Calculated properties

When tetragonal RbTaNiAs2 in I-4m2, no. 119 is calculated with HSE, the computed band gap is 0.33 eV.
When tetragonal CoMnSe2 in P-4m2, no. 115 is calculated with HSE, the computed band gap is 1.86 eV.
Experiment gives CaIn2S4 (Fd-3m) a band gap of 1.98 eV. We ran HSE on trigonal calcium indium sulfide in P-3m1, no. 164 and found that its computed band gap is 1.58 eV.
We ran HSE on orthorhombic Si2CNF in Pca2_1, no. 29 and found that its computed band gap is 5.17 eV.
We ran HSE on orthorhombic BaCd2TlSb3 in Imm2, no. 44 and found that its computed band gap is 0.41 eV.
When rhombohedral TlPrTe2 in R-3m, no. 166 is calculated with HSE (remark: 4f levels left out), the computed band gap is 0.97 eV.
When BaCa2F6 in P63/mcm is calculated with HSE, the computed band gap is 8.67 eV.
We ran r²SCAN+rVV10 on monoclinic potassium bromoplatinate in P2_1/c, no. 14 and found that its computed band gap is 1.59 eV.
When rhombohedral HgHf(BO3)2 in R-3, no. 148 is calculated with HSE, the computed band gap is 4.02 eV.
When tetragonal AgPbSF in P4bm, no. 100 is calculated with r²SCAN+rVV10, the computed band gap is 1.91 eV.
When defect chalcopyrite cadmium gallium telluride in I-4, no. 82 is calculated with HSE06 with spin-orbit coupling, the computed band gap is 1.71 eV.
When hexagonal ordered Rb0.5Na0.5Te in P6_3/mmc, no. 194 is calculated with HSE, the computed band gap is 1.10 eV.
We ran r²SCAN+rVV10 on triclinic Bi6Cd3Te2Cl8 in P-1, no. 2 (no spin) and found that its computed band gap is 1.06 eV.
We ran r²SCAN on orthorhombic Cu5Cd2O8 in Immm, no. 71 and found that its computed band gap is 0.00 eV.
We ran HSE on hexagonal ordered Cs0.5K0.5H in P6_3/mmc, no. 194 and found that its computed band gap is 3.50 eV.
When cubic KAg4AsO4 in F-43m, no. 216 is calculated with HSE, the computed band gap is 2.43 eV.
When Sr3CrN3 in P63/m is calculated with HSE, the computed band gap is 0.00 eV.
When CuNbO3 (phase not stated) is measured, the band gap is 2.0 eV (approximate). When CuNbO3 in R3c is calculated with HSE, the computed band gap is 1.80 eV.
When monoclinic SrSe7O15 in Pm, no. 6 is calculated with HSE, the computed band gap is 4.20 eV.
We ran r²SCAN on BaSiF6 in P63mc and found that its computed band gap is 8.74 eV.
In the lab, NaBi3O4Cl2 (alloy, I4/mmm) shows a band gap of 3.04 eV (UV-vis diffuse reflectance). We ran HSE06 with spin-orbit coupling on orthorhombic NaBi3O4Cl2 in Amm2, no. 38 and found that its computed band gap is 3.11 eV.
Measurements on TeO2 (amorphous) find an optical gap of 3.37 eV. When monoclinic tellurium dioxide in P2_1, no. 4 is calculated with HSE, the computed band gap is 4.83 eV.
When triclinic C2H11P2O2N in P1, no. 1 is calculated with r²SCAN+D4, the computed band gap is 5.03 eV.
When orthorhombic KLuMn2O6 in Cmmm, no. 65 is calculated with r²SCAN, the computed band gap is 0.85 eV.